{"compound": "IrCu3Al2", "space_group": "Cmmm", "method": "r²SCAN+rVV10", "DOS within ~0.2 eV of EF [states/eV per atom]": 0.417}
{"compound": "HfInZnZr", "space_group": "P4mm, No. 99", "system": "cell parameters taken from HfTiZnIn", "method": "DFT (PBEsol)", "theoretical bandgap energy [eV]": 0.00}
{"compound": "PbSSeZn", "space_group": "P3m1, No. 156", "method": "DFT (PBEsol)", "remark": "doubtful", "orientationally averaged electronic relative permittivity εr,∞": 9.658, "orientation-averaged phonon thermal conductivity at 300 K [W m-1 K-1]": 3.205, "phonon thermal conductivity κph in the plane normal to c at 300 K [W m-1 K-1]": 3.572, "κph ∥ c at 300 K [W m-1 K-1]": 2.472, "orientation-averaged phonon thermal conductivity at 300 K for isotopically pure material [W m-1 K-1]": 3.243, "mean long-wavelength refractive index": 3.108}
{"compound": "ordered W₀.₅Mo₀.₅Pd₂", "space_group": "P4/mmm, No. 123", "method": "PBEsol+DMFT", "maximum PM-phase persistent d-shell moment [Bohr magnetons]": 0.155, "largest instantaneous d-shell magnetic moment [Bohr magnetons]": 1.799, "quasiparticle mass enhancement factor m*/mb": 1.078}
{"compound": "LiK2BiBr6", "space_group": "R3", "method": "DFT (PBEsol)", "elastic-constant Debye temperature TD [K]": 120.5}
{"compound": "B2AsSb", "space_group": "R3m", "system": "-3% uniaxial strain along [1-100]", "method": "HSE12s", "theoretical bandgap energy [eV]": 0.71}
{"compound": "CCoCuLa₂", "space_group": "P4/mmm, No. 123", "method": "SevenNet-0 (machine-learned potential)", "lowest q = 0 optical phonon frequency ν_opt (minus sign if imaginary) [cm⁻¹]": 36.99}
{"compound": "AlSb", "system": "+0.75% [110]/[001] shear strain", "method": "PET-OMAD-S (machine-learned potential)", "remark": "without LO-TO splitting", "highest phonon wavenumber at q = 0 (without LO–TO splitting) [cm⁻¹]": 311, "expt.": "unstrained AlSb (F-43m): highest zone-centre phonon = 319 cm⁻¹ (infrared reststrahlen reflectivity)"}